Simulation summary

Formula, Symmetry, Functional, Computed band gap [eV], experimental value
CuS2C2O6Cl6, No. 2, r²SCAN, 0.00, -
zinc aluminum selenide, No. 166, GW (G₀W₀@r2SCAN), 2.21, "ZnAl2Se4 (I-4): band gap = 3.52 eV (13 K, optical energy gap)"